DFT results

HfNbO₄ in I4̄m2, #119 was studied in LAK, where its D(E) averaged from about 0.2 eV below to about 0.2 eV above E_F equals 0.647 states/eV per atom. B1 strontium selenide (uniaxial strain ∥ [001]: +2.4%) was studied in SevenNet-0 (machine-learned potential), where its elastic strain energy equals 3.866 meV/atom and its uniaxial tensile stress (negative in compression) equals 1.591 GPa. Within DFT (PBEsol), Cu3Au-type InMg₃ is found to have a cell volume per atom of 22.1 Å³/atom. As measured, GaLaO3 (R-3c) has a = 5.579, c = 13.54 Å (high-temperature, LaAlO3 type, high-temperature phase, hexagonal axes). As measured, GaLaO3 (perovskite, Pnma) has a density of 7.208 g/cm³ (from unit-cell volume). Within DFT (PBE), rhombohedral GaLaO₃ is found to have a ρ_calc of 7.006 g cm⁻³, a mean nearest-neighbour (NN) spacing of 2.086 Å, a lattice parameter along the a axis of 5.595 Å, a c lattice constant of 13.46 Å and a mean La-site bond distance (CN = 3) of 2.412 Å. Within PET-OMat-S (machine-learned potential), CoFe₂Pd₂ in I4mm, #107 is found to have a B_0 of 156 GPa. Within GW (G0W0@LDA), ordered KBr₀.₅I₀.₅ in P4/mmm, #123 is found to have a theoretical lowest direct band-gap energy E_dir of 6.232 eV. Within SevenNet-l3i5 (machine-learned potential), NbZn₂ in Fd3̄m, #227 (remark: without LO-TO splitting) is found to have a top zone-centre optical mode of 340 cm-1. Within DFT (PBEsol), O₃Se₃W₂ in Cmmm, #65 is found to have a ρ_calc of 6.667 g cm⁻³, a mean nearest-neighbour (NN) spacing of 2.111 Å, a lattice parameter along the a axis of 8.729 Å, a unit cell dimension b of 9.849 Å, a c lattice constant of 3.781 Å and a mean Se-site bond distance (CN = 2) of 2.478 Å. Within PBEsol+D3(BJ), clinocervantite (antimony tetroxide) (uniaxial strain ∥ [001]: -0.8%) is found to have an elastic strain energy of 0.382 meV/atom and a uniaxial tensile stress (negative in compression) of -1.221 GPa. Within DFT (PBEsol), MoOS in F4̄3m, #216 (remark: without LO-TO splitting) is found to have a top zone-centre optical mode of 402 cm-1. ScBSe3 in I-4m2 (+3% biaxial strain in the (001) plane) was studied in DFT (PBE), where its elastic strain energy equals 20.96 meV/atom and its average in-plane stress (tensile positive) equals 5.281 GPa. Within DFT (PBE), InBPSb in R3m is found to have a ΔE_f of 0.12 eV/atom. In the lab, InP (P63mc) shows a hole mass of 0.81 m_e (nanostructure, along c, magneto-photoluminescence up to 29 T). wurtzite indium phosphide in P6₃mc, #186 was studied in DFT (PBE), where its harmonic mean of the directional hole effective masses equals 0.126 m_e. In the lab, FeO3Ti (ilmenite, R-3) shows a formation enthalpy of -1232 kJ/mol (298 K). Within DFT (PBEsol), FeO₃Ti in Cmcm, #63 is found to have a ΔE_f of -2.17 eV/atom. CrNW in P4/nmm, #129 was studied in DFT (PBEsol), where its D(E) averaged from about 0.2 eV below to about 0.2 eV above E_F equals 0.516 states/eV per atom. Within DFT (PBEsol), zinc-blende BeSe in F-43m (-2% uniaxial strain along [110]) is found to have a cell volume per atom of 16.7 Å³/atom. Within PET-MAD-S 1.6 (machine-learned potential), Ge₂N₄Si in P2₁/m, #11 (uniaxial strain ∥ [001]: +2%) is found to have an elastic strain energy of 3.682 meV/atom and a uniaxial tensile stress (negative in compression) of 5.109 GPa. O₄Se₂Ti₃ in C2, #5 (biaxially strained by +3% in the (001) plane) was studied in DFT (PBE), where its theoretical bandgap equals 1.37 eV. Within PET-OMAD-S (machine-learned potential), potassium hexafluorohafnate in C2/c, #15 is found to have a cell volume per atom of 14.2 Å³/atom. Within DFT (PBEsol), BiFe₃Ga in R3̄m, #166 is found to have a magnetic moment per atom of 1.26 μB per atom. In the lab, Pd (Fm-3m) shows a C44 of 71.37 GPa (single crystal, 293 K, ultrasonic), a Poisson's ratio of 0.39 (polycrystal, 295 K), a longitudinal speed of sound of 4.68 km/s, a transverse speed of sound of 1900 m/s (fcc) and a Debye temperature of 275 K. Within DFT-LDA, Pd in Fm-3m is found to have an elastic constant C44 of 85.22 GPa, a Poisson's ratio from the Hill-averaged bulk and shear moduli of 0.381, a longitudinal wave speed c_L in a polycrystal of 4.946 km s⁻¹, a v_t (polycrystal) of 2.171 km s⁻¹ and a Debye temperature from elastic wave velocities of 301.6 K. When Ge (Fd-3m) is measured, the volume is 22.64 Å³/atom (298 K, diffraction). Within GFN1-xTB (tight binding), 4H-germanium is found to have a cell volume per atom of 24.4 Å³/atom. Within DFT (PBEsol), BaGeO₂S in P4/mmm, #123 is found to have a ΔE_f of -1.50 eV/atom. Na3NbO8 in I-42m was studied in DFT (PBEsol), where its softest optical mode frequency at q = 0 (negative if unstable) equals -82.50 cm-1. IrPtTaW in Pmm2, #25 (at a pressure of 8 GPa) was studied in r2SCAN meta-GGA, where its cell volume per atom equals 15.2 Å³/atom. ordered Ga₀.₅Al₀.₅P in P4̄m2, #115 (biaxially strained by -1% in the (001) plane) was studied in revPBE, where its harmonic mean of the directional hole effective masses equals 0.273 m_e. rhombohedral bismuth in R3̄m, #166 was studied in DFT (PBE), where its D(E) averaged from about 0.4 eV below to about 0.4 eV above E_F equals 0.188 states/eV per atom and its relative total energy (C2/m phase taken as zero) equals -49.60 meV/atom. Within PET-MAD-S 1.6 (machine-learned potential), Cu3TaAs2I2 in Cmm2 (at 1.5 GPa) (remark: without LO-TO splitting) is found to have a top zone-centre optical mode of 284 cm-1. Measurements on Ta2O5 (Amm2) find a band gap of 4.0 eV (powder, diffuse reflectance). Within PBE0@PBE, tantalum pentoxide in Pmm2, #25 is found to have a theoretical lowest direct band-gap energy E_dir of 5.103 eV. O₅TiW in I4mm, #107 (at a pressure of 8 GPa) was studied in DFT (PBE), where its cell volume per atom equals 16.7 Å³/atom. monoclinic Li₂MnO₃ was studied in DFT-LDA (remark: doubtful), where its harmonic mean of the directional hole effective masses equals 3.511 m_e. Within DFT (PBE), ordered SrHf₀.₅Zr₀.₅O₃ in Amm2, #38 is found to have a ΔE_f of -3.33 eV/atom.